First-principles data

[DFT (PBEsol)] Sr2ZrTiO6 (space group Fm-3m), +3% uniaxial strain along [111], other dimensions held: energy relative to the unstrained cell = 9.553 meV/atom, uniaxial stress, positive in tension = 7.814 GPa
[DFT (PBEsol)] Co5Ge3Ni2Si (space group P-6m2, hexagonal), at 6 GPa: net moment = 0.2 μB/atom
[DFT (PBEsol)] Cd2MgS4Zn (space group P3m1, trigonal), on the lattice of MgCd2ZnSe4 (remark: doubtful): static permittivity = 11
[DFT (PBEsol)] HgSe5TeZn5 (space group P3m1, trigonal): density = 5.960 g/cm³, mean distance to the nearest neighbour = 2.475 Å, lattice constant a = 4.084 Å, lattice constant c = 20.25 Å, mean distance from the Zn site to its 4 nearest neighbours = 2.493 Å
[DFT (PBE)] cattierite (cobalt disulfide), at 4.5 GPa: density of states within about 0.4 eV of the Fermi level = 0.744 states/eV per atom
[PBE0@PBE] tin dioxide (space group P6_3mc, hexagonal), +4.5% biaxial strain in the (0001) plane, other dimensions held: theoretical smallest direct gap = 3.015 eV; vs experimental value: SnO2 (P42/mnm): band gap = 3.6 eV (n-type)
[SCAN] sodium nitrite (space group Imm2, orthorhombic), +1% uniaxial strain along [010]: theoretical smallest direct gap = 3.021 eV; vs experimental value: unstrained NaNO2 (Imm2): optical gap = 3.14 eV (293 K)
[DFT (PBE)] copper cobalt tin sulfide (space group Fmm2, orthorhombic): largest spin moment on one atom = 2.071 μB
[DFT (PBE)] La2Mn3Ge2Si4 (space group Cmcm): net moment = 0.5 μB/atom
[PBE+U] LiCr2IO6 (space group P-31m): largest spin moment on one atom = 2.880 μB
[PET-MAD-S 1.6+D3(BJ) (machine-learned potential)] HgIn2Se4 (space group I-4): volume = 29 Å³/atom; vs experimental value: volume = 28.00 Å³/atom (diffraction)
[DFT (PBEsol)] MgZn13 (space group Fm-3c, cubic), on the lattice of NaZn13: theoretical band gap = 0.0 eV
[r2SCAN+rVV10] rutile-type cobalt(II) fluoride, -3.6% biaxial strain in the (001) plane, other dimensions held: net moment = 0.0 μB/atom
[DFT (PBEsol)] GaInSb2 (space group P3m1, trigonal), -1.2% uniaxial strain along [11-20]: mean transverse strain = 0.317 %
[DFT (PBEsol)] 1T-rhodium ditelluride (space group P-3m1, trigonal), +1.2% biaxial strain in the (0001) plane: volume = 24 Å³/atom; vs experimental value: unstrained RhTe2 (Pa-3): volume = 22.27 Å³/atom (diffraction)
[DFT (PBEsol)] spinel lithium zinc niobate, +1.6% uniaxial strain along [001], other dimensions held: mean distance to the nearest neighbour = 1.937 Å, shortest distance from Nb to its first shell of neighbours = 1.872 Å, longest distance from Nb to its first shell of neighbours = 2.158 Å
[rev-vdW-DF2] lead oxalate (space group P-1, triclinic), -1% biaxial strain in the (001) plane: lattice constant a = 5.477 Å, lattice constant b = 5.610 Å, lattice constant c = 6.913 Å, density = 5.365 g/cm³, mean distance to the nearest neighbour = 1.439 Å, shortest distance from C to its first shell of neighbours = 1.259 Å
[DFT (PBEsol)] HfO6Pb2Zr (space group I4mm, tetragonal), +2% biaxial strain in the (110) plane: volume = 15 Å³/atom
[DFT (r2SCAN)] N2TaTi (space group P-6m2, hexagonal), at 4 GPa: lattice constant a = 2.934 Å, lattice constant c = 5.334 Å, density = 10.72 g/cm³, mean distance to the nearest neighbour = 2.150 Å, mean distance from the Ta site to its 6 nearest neighbours = 2.167 Å
[PBEsol+U] AgCrSSe (space group R3m): net moment = 0.8 μB/atom
[MEAM (force field)] iron palladium (space group P6_3/mmc, hexagonal), +2% biaxial strain in the (0001) plane, other dimensions held: energy relative to the unstrained cell = 13.91 meV/atom, mean in-plane stress, positive in tension = 7.646 GPa
[HSE06@PBE] Al3As2Ga3Sb4 (space group Pmm2, orthorhombic): theoretical band gap = 0.7 eV
[SevenNet-0 (machine-learned potential)] AuInO (space group P4/mmm, tetragonal) (remark: doubtful: it relaxed to a cell whose proportions differ from the given one's by over 8%; without LO-TO splitting): top optical phonon = 129 cm-1
[rigid-ion Morse (force field)] Ba2O6SnTi (space group P4mm, tetragonal), -2% biaxial strain in the (001) plane (remark: doubtful): volume = 13 Å³/atom
[PBE+D3(BJ)] HgPbSeTe (space group P6_3mc, hexagonal), +2.4% biaxial strain in the (0001) plane, other dimensions held (remark: without LO-TO splitting): top optical phonon = 156 cm-1
[PET-OMat-S (machine-learned potential)] simple cubic antimony: longitudinal speed of sound in a polycrystal = 3.349 km/s, transverse speed of sound in a polycrystal = 2.039 km/s, elastic Debye temperature = 216.8 K; vs experimental value: Sb (R-3m): transverse speed of sound = 1.8 km/s (295 K); Sb (rhombohedral, R-3m): longitudinal speed of sound = 3140 m/s, or 3.14 km/s (293 K), Debye temperature = 200 K (298 K, calorimetric)
[DFT (r2SCAN)] AlCu2GaO4 (space group C2/m, monoclinic): mean distance from the Ga site to its 6 nearest neighbours = 1.980 Å
[SevenNet-l3i5 (machine-learned potential)] GeO8Si2Sn (space group P2/m, monoclinic): lowest optical phonon at the zone centre (negative if imaginary) = 149.3 cm⁻¹
[DFT (r2SCAN)] InSc2N3 (space group P-3m1), on the lattice of YSc2N3: theoretical band gap = 1.4 eV
[DFT (PBE)] O5SbTa (space group Cmmm, orthorhombic): volume = 19 Å³/atom
[PBE+D3(BJ)] S3TeWZr (space group P-6m2, hexagonal): density = 6.774 g/cm³, mean distance to the nearest neighbour = 2.581 Å, lattice constant a = 3.309 Å, lattice constant c = 25.79 Å, mean distance from the Zr site to its 6 nearest neighbours = 2.719 Å
[PBE+D3] AsBi4ITe4 (space group C2/m, monoclinic): volume = 34 Å³/atom